Calculated properties

With PET-MAD-S 1.6 (machine-learned potential), we obtain for trigonal VSiC2 in P3m1 (remark: without LO-TO splitting) a highest optical phonon frequency at Γ of 822 cm⁻¹. With PET-OMat-S+D3(BJ) (machine-learned potential), we obtain for W2S3Se in Pmn21 a total-energy difference E − E(ordered Pmm2) of -2.676 meV per atom. With PBE, we obtain for monoclinic hafnium oxide (under biaxial strain of -1% in the (010) plane) a calculated energy band gap of 4.18 eV. In the lab, unstrained HfO2 (monoclinic, P21/c) shows a band gap of 5.8 eV. With PET-OMat-S+D3(BJ) (machine-learned potential), we obtain for trigonal InGa3Te2Se2 in P3m1 a formation energy of -0.40 eV per atom. Calculations on monoclinic HfGe2Si3N8 in C2 with r²SCAN yield a V/N of 10.9 Å^3/atom. Calculations on monoclinic SnGe2S3 in Cm with LDA yield a V/N of 20.6 Å^3/atom. With r²SCAN, we obtain for monoclinic Y4AsO4Cl in P2/m (uniaxial [010] strain of +1%) (remark: doubtful) a harmonic average of the effective mass of holes over crystal directions of 0.761 m_e. With PET-OMat-S (machine-learned potential), we obtain for rhombohedral CoPdSi4 in R-3m (remark: doubtful: it relaxed to a cell whose proportions differ from the given one's by over 8%) a V/N of 14.5 Å^3/atom. Calculations on Ni3Cu in I4/mmm (+1.5% uniaxial strain along [110]) with PBE yield a lattice constant a of 3.576 angstrom, a c of 6.998 angstrom, a calculated density of 8.893 g cm⁻³, an average nearest-neighbour interatomic distance of 2.502 angstrom, a distance from nickel to the closest atom in its first coordination shell of 2.502 angstrom and a maximum first-shell Ni–neighbour separation r_max of 2.547 angstrom. Calculations on trigonal InAlSb2 in P3m1 (uniaxial [11-20] strain of +1.5%) with PET-MAD-S 1.6 (machine-learned potential) yield an E_strained − E_unstrained of 1.427 meV per atom and a uniaxial stress (tension positive) of 0.966 GPa. With GFN1-xTB (tight binding), we obtain for rhombohedral InGa4N5 in R3m (under biaxial strain of -3% in the (0001) plane) a V/N of 13.1 Å^3/atom. Calculations on SrCaZr2O6 in P4mm with PBEsol yield a formation energy of -3.31 eV per atom. With PBE, we obtain for tetragonal Y2ScInN4 in I4/mmm (under biaxial strain of -1% in the (110) plane) a V/N of 13.4 Å^3/atom. Calculations on K2NiF4-type Rb2MgF4 with r²SCAN yield a calculated energy band gap of 7.32 eV. Calculations on monoclinic CuIn2Al3O8 in Cm (under biaxial strain of +0.8% in the (001) plane) with MACE-MPA-0 (machine-learned potential) yield a V/N of 11.5 Å^3/atom. Calculations on monoclinic PtSn2Nb2S10 in Cm (strained +4.5% in shear between [001] and [010]) with PBE0@PBE (remark: doubtful: the cells may differ in a second way, such as a distortion that only some of them made, so their differences needn't come from the stated change) yield a calculated direct gap E_g,dir of 1.163 eV. With GLLB-SC, we obtain for PbTi2SnO6 in P4/mmm (at 3 GPa) a calculated energy band gap of 2.32 eV. Calculations on rhombohedral GaScO3 in R3m with PBE yield a formation energy of -2.45 eV per atom. With SevenNet-l3i5 (machine-learned potential), we obtain for orthorhombic RuPd2Ni3Si3 in Amm2 (remark: without LO-TO splitting) a highest optical phonon frequency at Γ of 386 cm⁻¹. With PET-MAD-S 1.6 (machine-learned potential), we obtain for rock-salt lanthanum phosphide a longitudinal sound velocity v_l (polycrystalline) of 5.261 km/s, a shear sound speed (polycrystalline) of 3.066 km/s and a θ_D from the mean sound velocity of 336.1 K. Calculations on PbCdS2 in P3m1 (on the lattice of PbZnS2) with PBE yield a calculated direct gap E_g,dir of 1.077 eV. With PBEsol, we obtain for cubic GeTiO3 a K_0 of 197 GPa. Calculations on Li2Ag4ZnPb in R-3m (-3.6% biaxial strain in the (0001) plane) with PBE yield a lattice constant a of 4.458 angstrom, a c of 24.32 angstrom, a calculated density of 8.544 g cm⁻³, an average nearest-neighbour interatomic distance of 2.707 angstrom, a distance from zinc to the closest atom in its first coordination shell of 2.655 angstrom and a maximum first-shell Zn–neighbour separation r_max of 2.716 angstrom. Calculations on monoclinic WMoS2Se2 in Cm with r²SCAN+D3(BJ) yield a lattice constant a of 12.88 angstrom, a unit cell dimension b of 3.236 angstrom, a c of 11.20 angstrom, a calculated density of 7.217 g cm⁻³, an average nearest-neighbour interatomic distance of 2.441 angstrom and an angle between the a and c axes of the conventional cell of 98.42 degrees. With PBE, we obtain for rhombohedral Ge5SiN8 in R-3m (under biaxial strain of +3% in the (0001) plane) a lattice constant a of 5.991 angstrom, a c of 14.13 angstrom, a calculated density of 5.710 g cm⁻³, an average nearest-neighbour interatomic distance of 1.954 angstrom, a distance from nitrogen to the closest atom in its first coordination shell of 1.889 angstrom and a maximum first-shell N–neighbour separation r_max of 2.033 angstrom. Calculations on rhombohedral MgZnSn2O6 in R3 with SevenNet-l3i5 (machine-learned potential) yield a softest optical mode frequency at q = 0 (negative if unstable) of 115.8 cm⁻¹. Calculations on monoclinic GeSi3 in Cm (uniaxial [001] strain of -2%) with PBE yield an electron effective mass m* of 0.26 m_e. With LAK, we obtain for RuPdNi2Ge4 in Pm (remark: doubtful: it includes the strain energy of another functional's geometry) a formation energy of -0.19 eV per atom. Calculations on příbramite (CuSbSe2) in Pnma (-1% biaxial strain in the (010) plane) with PW91 yield a calculated energy band gap of 0.44 eV. As measured, CuSbSe2 (Pnma) has an optical gap of 1.04 eV (taken as an indirect gap, at an unstated temperature, by diffuse reflectance, on a powder). With PBE, we obtain for rhombohedral InAlO3 in R32 (remark: doubtful) a harmonic average of the effective mass of holes over crystal directions of 1.763 m_e. With r²SCAN, we obtain for monoclinic NaBiTi2O6 (sodium bismuth titanate) in C2/m (under biaxial strain of -1% in the (100) plane) an E_strained − E_unstrained of 1.630 meV per atom and an average in-plane stress (tensile positive) of -1.537 GPa. With PBE+D3(BJ), we obtain for B1 lithium chloride a V/N of 15.9 Å^3/atom. When it is measured, the volume is 17.00 Å³/atom (diffraction).